Calculated properties

Q: What does SevenNet-l3i5 (machine-learned potential) give for CaMgAsO4F (C2/c)?
A: The volume is 12.7 Å³ per atom.
Experiment gives it a volume of 12.11 Å³/atom (diffraction).

Q: What does HSE06 give for CuInTe2 (I-42d) (-3% uniaxial strain along [100])?
A: The volume is 30.4 Å³ per atom.
Measurements on unstrained CuInTe2 (I-42d) find a volume of 29.33 Å³/atom (diffraction).

Task: estimate the optB86b-vdW result for potassium niobate (R-3, rhombohedral).
Answer: volume 15.1 Å³ per atom
Experiment gives KNbO3 (P4mm) a volume of 12.98 Å³/atom (diffraction).

Q: What does PBEsol give for Hf$_{3}$TiIn (Imm2, orthorhombic) (+1% [100] uniaxial strain)?
A: The volume is 20.5 Å³ per atom.

Task: estimate the r²SCAN+rVV10 result for Ta$_{4}$CuAg$_{2}$ (Cmmm, orthorhombic).
Answer: volume 16.5 Å³ per atom

Task: estimate the r²SCAN result for Sc$_{2}$ZrZn$_{3}$ (P4/mmm, tetragonal).
Answer: volume 18.4 Å³ per atom

Q: What does SevenNet-l3i5 (machine-learned potential) give for Nb$_{5}$Mo$_{3}$ (P4/mmm, tetragonal) (ε$_{biax}$ = -2% in the (100) plane)?
A: The volume is 17.2 Å³ per atom.

Task: estimate the PBEsol result for Hf$_{4}$Mo (I4/m, tetragonal).
Answer: volume 20.1 Å³ per atom

Task: estimate the r²SCAN+SOC result for TiNbRu$_{6}$ (P4/mmm, tetragonal).
Answer: volume 14.3 Å³ per atom

Task: estimate the HSE06 result for Cu3Au-type Pt$_{3}$Cd.
Answer: volume 15.9 Å³ per atom

Q: What does r²SCAN give for NbTaSi$_{2}$C$_{4}$ (P3m1, trigonal) (-0.8% [11-20] uniaxial strain)?
A: The volume is 12.3 Å³ per atom.

Q: What does GAM give for ScPdCoIn (F-43m, cubic)?
A: The volume is 17.2 Å³ per atom.

Q: What does PBEsol give for ZnSnSb2 (Cm) (remark: doubtful: it relaxed to a cell whose proportions differ from the given one's by over 8%)?
A: The volume is 30.9 Å³ per atom.

Task: estimate the optB86b-vdW result for dicalcium plumbide (Fm-3m, cubic).
Answer: volume 36.0 Å³ per atom

Task: estimate the PBEsol result for CsPbSb (P6$_{3}$mc, hexagonal).
Answer: volume 41.9 Å³ per atom

Task: estimate the PET-OMat-S (machine-learned potential) result for PdCu$_{2}$ (C2/m, monoclinic) (at 4 GPa).
Answer: volume 12.8 Å³ per atom

Task: estimate the PBEsol result for Pt$_{4}$AgTiCu$_{4}$ (Pmmm, orthorhombic) (ε$_{biax}$ = -4.5% in the (100) plane).
Answer: volume 13.4 Å³ per atom

Q: What does PBEsol give for LiTaSe$_{2}$ (P-6m2, hexagonal)?
A: The volume is 18.1 Å³ per atom.

Task: estimate the PET-MAD-S 1.6 (machine-learned potential) result for mercury telluride (F-43m, cubic) (-1.5% [110] uniaxial strain).
Answer: volume 35.4 Å³ per atom
As measured, unstrained HgTe (F-43m) has a volume of 33.70 Å³/atom (diffraction).

Task: estimate the MACE-MPA-0 (machine-learned potential) result for Ta$_{3}$W$_{5}$N$_{8}$ (C2/m, monoclinic).
Answer: volume 10.4 Å³ per atom

Task: estimate the r²SCAN result for Zn$_{6}$S$_{2}$SeTe$_{3}$ (P3m1, trigonal).
Answer: volume 24.5 Å³ per atom

Q: What does HSE06 give for In$_{2}$Au$_{3}$As$_{5}$ (R3m, rhombohedral)?
A: The volume is 25.8 Å³ per atom.

Task: estimate the LDA result for Ti$_{2}$WZn (Fm-3m, cubic).
Answer: volume 14.8 Å³ per atom

Task: estimate the MACE-MPA-0 (machine-learned potential) result for CoCu2In2 (P3m1) (at 16 GPa).
Answer: volume 14.9 Å³ per atom

Q: What does PET-MAD-S 1.6 (machine-learned potential) give for Au$_{2}$Ag$_{8}$InSb (C2/m, monoclinic) (at 2.5 GPa)?
A: The volume is 18.1 Å³ per atom.

Task: estimate the PET-OMat-S (machine-learned potential) result for Sc3Ga2Al2N7 (R-3m).
Answer: volume 10.1 Å³ per atom

Q: What does OFR2 give for Si$_{5}$C$_{3}$Ge$_{2}$ (Imm2, orthorhombic) (remark: doubtful: it relaxed to a cell whose proportions differ from the given one's by over 8%)?
A: The volume is 13.8 Å³ per atom.

Task: estimate the PBEsol result for Pt$_{3}$Ag$_{2}$ (P-3m1, trigonal).
Answer: volume 15.5 Å³ per atom

Task: estimate the optB88-vdW result for CrB-type tungsten monoboride (+1% [001] uniaxial strain).
Answer: volume 10.6 Å³ per atom
In experiments on unstrained WB (I41/amd), the volume is 10.27 Å³/atom (diffraction).

Task: estimate the GFN1-xTB (tight binding) result for SiGe (P-3m1).
Answer: volume 23.1 Å³ per atom

Task: estimate the TM result for rutile hafnium oxide (P4$_{2}$/mnm, tetragonal) (ε$_{biax}$ = -2% in the (001) plane).
Answer: volume 12.1 Å³ per atom
As measured, unstrained HfO2 (P21/c) has a volume of 11.53 Å³/atom (diffraction).

Q: What does r²SCAN give for Mg$_{2}$PbS$_{3}$ (P-3m1, trigonal) (ε$_{biax}$ = +2% in the (0001) plane)?
A: The volume is 21.0 Å³ per atom.